Calculated properties

crystal; space group; case; theory; volume [Å³ per atom]; measured
K2SnBrI3; Immm, no. 71; -; LDA; 41.9; -
D022 VPd3; I4/mmm; -; PBEsol; 14.0; volume 14.34 Å³/atom (diffraction)
intermetallic TiOsIrIn; F-43m, no. 216; -; PBEsol; 15.4; -
intermetallic LaScZn2; P4/mmm, no. 123; -; PBEsol; 21.2; -
intermetallic WNi3Zn2; P4/mmm, no. 123; -; r²SCAN-L; 12.3; -
ordered TaAs0.5P1.5; P1, no. 1; -; r2SCAN; 16.5; -
LaZrAs2 (lanthanum zirconium arsenide); R-3m, no. 166; -; optB88-vdW; 24.4; -
GaAl3PN2As; Pm, no. 6; -; LDA; 15.0; -
BiSI; P21/m; -; vdW-DF-C09; 33.2; BiSI (Pnma): volume 29.62 Å³/atom (diffraction)
Ti6AlIn2N3 (titanium aluminum indium nitride); C2/m, no. 12; -; HSE06; 13.8; -
PtCuPS2; Cmc21, no. 36; -; PET-OMAD-S (machine-learned potential); 16.2; -
RbGaCl3; C2/m; -; LDA; 28.5; -
SrPdRuGe2 (strontium palladium ruthenium germanide); I-4m2, no. 119; -; GAM; 20.1; -
MgHfZrPd; P4mm; -; PET-OMat-S (machine-learned potential); 20.2; -
AgGaSeTe; I212121, no. 24; -; SevenNet-l3i5 (machine-learned potential); 28.7; -
B2 PdCu; Pm-3m, no. 221; -; PBEsol; 13.0; volume 13.34 Å³/atom (diffraction)
ordered Sc0.5Al0.5BN2; Pm, no. 6; -; r2SCAN; 8.8; -
intermetallic TaRuAl; I4mm, no. 107; -; LDA; 14.7; -
Ag2In2SnSb (silver indium tin antimonide); P-4m2, no. 115; -; r2SCAN; 25.1; -
La2AsSe; R-3m, no. 166; -; PET-OMAD-S (machine-learned potential); 28.2; -
MgBe2N2 (magnesium beryllium nitride); P-3m1, no. 164; -; PBEsol; 7.6; volume 7.70 Å³/atom (diffraction)
Li2MgZnSb2; P-4m2; -; SOGGA; 22.2; -
Fe2Co3Ge (iron cobalt germanide); P-3m1, no. 164; -; HSE06; 11.8; -
ordered LiMg0.5Zn0.5As; P-4m2, no. 115; -; PBEsol; 18.2; -
intermetallic ZrTiPd; P4/nmm, no. 129; -; optPBE-vdW; 18.3; -
GeSi5; I-4m2, no. 119; -; vdW-DF3-opt2; 20.7; -
PbS2 (lead sulfide); I4/mcm, no. 140; -; r2SCAN; 23.8; -
intermetallic Ti2WCu; Fm-3m, no. 225; -; MS-B86bl; 15.0; -
SrCdO2 (strontium cadmium oxide); Pnma, no. 62; -; PBEsol; 14.8; -
hexagonal diamond Si; P63/mmc, no. 194; -; r2SCAN; 20.2; Si (Fd-3m): volume 20.02 Å³/atom (298 K, diffraction)
ZnIn2S2Se2; P1, no. 1; -; PBEsol; 24.9; -
Sc6O (scandium oxide); P-31m, no. 162; at 2 GPa; HSE06; 20.6; -